- anatase-type SnO2 in I41/amd: HSE06 calculated band gap Eg 2.95 eV [lab value: SnO2 (P42/mnm): band gap 3.5 eV (n-type electrode)]
- CeCu2Ge2 in I4/mmm: MACE-MPA-0 (machine-learned potential) formation energy -0.50 eV atom⁻¹
- Ir3Pt in P63/mmc, (0001) slab, 9.0 Å thick film: rVV10 (remark: doubtful: it includes the strain energy of another functional's geometry) γ_surf 1.87 J m-2
- MnBi2Te4 in R-3m: PBE+D3(BJ) average volume per atom 30.5 Å³ per atom [lab value: volume 31.69 Å³/atom (diffraction)]